## ordered Ge₀.₂₅Si₀.₇₅ (P3m1, trigonal), biaxial ε∥ = +2.4%, (0001) plane
GW (G₀W₀@PBE) results
theoretical Eg: 0.74 eV

## monoclinic AlGaO₃
HSE06@PBE results
theoretical Eg: 5.07 eV
lab value: AlGaO3 (alloy, R-3c): band gap = 6.45 eV (film, XPS energy-loss onset)

## Pt₂PdNiSi₄ (Pm, monoclinic), biaxial ε∥ = -0.75%, (001) plane
PW91 results
theoretical Eg: 0.00 eV

## Pt3NiAl4 (R3), +2.4% biaxial strain in the (0001) plane
EAM (force field) results
V/N: 15.0 Å³/atom